Simulation summary

## Ti2CrZn in No. 123, (110) facet, 10.8 Å film
vdW-DF2 results
density of states within about 0.2 eV of the Fermi level: 1.309 states/eV per atom

## BiSe2Cl4 in No. 2
TASK results
computed band gap: 1.5 eV

## Cd3ZnSe2Te2 in Pm, Cl substituting for Se (next to 3 Cd and 1 Zn), 1 in 8
r²SCAN+SOC results
remark: doubtful: it includes the strain energy of another functional's geometry
substitution energy: 0.8 eV

## sillimanite (Al2SiO5), tellurium at the aluminum position (TeAl) (4-fold site), 1 in 16
HISS results
remark: doubtful: the cell isn't fully relaxed
computed widest gap near the Fermi level: 2.726 eV
computed gap between filled and empty levels: 2.578 eV
net spin moment of the cell: 1 μB
largest spin moment on one atom: 0.174 μB
observed: undoped Al2SiO5 (Pnma): band gap = 9.1 eV (single crystal, XPS valence edge plus core-level electron energy loss onset)

## Pb4Sn4Se3Te5 in No. 8, bismuth at the lead position (BiPb) (site 1 of 3), 1 in 8
HSE06 results
remark: doubtful: it includes the strain energy of another functional's geometry
substitution energy: 1.2 eV

## Y4Pd2Ag in No. 166, (10-11) facet, 8.4 Å film
BLYP results
computed band gap: 0.0 eV

## SrPdIn4 in No. 11, gold at the palladium position (AuPd), 1 in 4
rVV10 results
density of states within about 0.4 eV of the Fermi level: 0.389 states/eV per atom

## Ba2RhNi in No. 160
r2SCAN results
lattice constant a: 4.289 Å
lattice constant c: 25.68 Å
density: 5.312 g/cm³
mean distance to the nearest neighbour: 2.842 Å
shortest distance between two atoms: 2.477 Å

## MgLaPdSi2 in No. 119, neutral hydrogen interstitial (H_i), 25-atom cell
AM05 results
density of states within about 0.4 eV of the Fermi level: 0.258 states/eV per atom

## La3PtTe2 in No. 139, (100) facet, 4.5 Å film
HSE06 results
remark: doubtful
density of states within about 0.2 eV of the Fermi level: 0.796 states/eV per atom

## Y3Ag3Al8 in No. 12, germanium at the aluminum position (GeAl) (5-fold site), 1 in 16
optB88-vdW results
remark: doubtful: it includes the strain energy of another functional's geometry
substitution energy: 0.4 eV

## YBiMo2N6 in No. 15
PET-MAD-S 1.6 (machine-learned potential) results
transverse speed of sound in a polycrystal: 2.421 km/s
elastic Debye temperature: 322.0 K

## ordered GaP0.5Sb0.5 in No. 156
r2SCAN results
lattice constant a: 4.087 Å
lattice constant c: 13.49 Å
density: 4.971 g/cm³
mean distance to the nearest neighbour: 2.458 Å
shortest distance between two atoms: 2.363 Å

## Be2Si2PAs3 in No. 5
WC results
formation energy: -0.3 eV/atom

## Sc6GeSe2S3 in No. 12, (010) facet, 11.2 Å film
PBEsol results
work function: 3.2 eV

## Nb4RhPt3 in No. 123, (110) facet, 7.9 Å film
r²SCAN+SOC results
work function: 4.5 eV

## ScZr3Pd12 in No. 123, indium at the palladium position (InPd) (site 4 of 5), 1 in 24
r2SCAN results
density of states within about 0.4 eV of the Fermi level: 0.434 states/eV per atom

## NbMoN2 in P-31m
r2SCAN results
density of states within about 0.4 eV of the Fermi level: 0.422 states/eV per atom

## RbCuCl3 in I4/mmm, neutral Cl vacancy (6-fold site), 40-atom cell
r²SCAN+D4 results
computed gap between filled and empty levels: 0.000 eV

## ordered Sr0.25Ca0.75Cu in No. 156, (11-20) facet, 8.3 Å film
r2SCAN results
surface energy: 0.8 J/m2

## CrPd2Au6 in C2/m
PBEsol results
remark: not the ground state
volume: 16 Å³/atom

## Ca2Zn3In in No. 8, gallium at the indium position (GaIn), 1 in 4
optB88-vdW results
remark: doubtful: it includes the strain energy of another functional's geometry
substitution energy: -0.3 eV

## RbAgSiF6 in P312, neutral H interstitial, 27-atom cell
HSE06 results
computed widest gap near the Fermi level: 3.214 eV
computed gap between filled and empty levels: 1.810 eV
net spin moment of the cell: 1 μB
largest spin moment on one atom: 0.266 μB

## AlIn2GaP3Sb in No. 6
PBEsol results
electron effective mass: 0.08 m_e

## MgY2 in No. 63
r2SCAN results
lattice constant a: 3.765 Å
lattice constant b: 17.18 Å
lattice constant c: 5.472 Å
density: 3.794 g/cm³
mean distance to the nearest neighbour: 3.297 Å
shortest distance between two atoms: 3.293 Å

## ScHf5N6 in C2/m, neutral N vacancy (site 1 of 2), 36-atom cell, from the pure elements
HSE06 results
remark: doubtful: it includes the strain energy of another functional's geometry
formation energy: 3.4 eV

## BaAgGa3 in No. 107, (100) facet, 6.7 Å film
HSE06 results
computed band gap: 0.0 eV

## Ni9AlGe2 in No. 123, neutral aluminum-on-germanium antisite (AlGe), 48-atom cell
r2SCAN results
density of states within about 0.4 eV of the Fermi level: 0.596 states/eV per atom
spin polarisation near the Fermi level: -36.73 %
largest spin moment on one atom: 0.347 μB

## Mg6Pd5Sn in No. 71, (001) facet, 13.3 Å film
HSE06 results
work function: 4.0 eV

## CaPbSn2O6 in No. 38, scandium at the calcium position (ScCa), 25% Sc
HSE06 results
computed widest gap near the Fermi level: 2.965 eV
computed gap between filled and empty levels: 0.000 eV

## V8W5 in No. 166, neutral vanadium vacancy (Vac_V) (14-fold site), 52-atom cell, V-rich
optB88-vdW results
remark: doubtful: it includes the strain energy of another functional's geometry
formation energy: 2.2 eV

## Fe2Pd6Ag, (001)-oriented film, about 8 Å thick (on the ordered crystal's own axes), with Mn for the outermost Fe
HSE06 results
magnetic moment: 1.1 μB/atom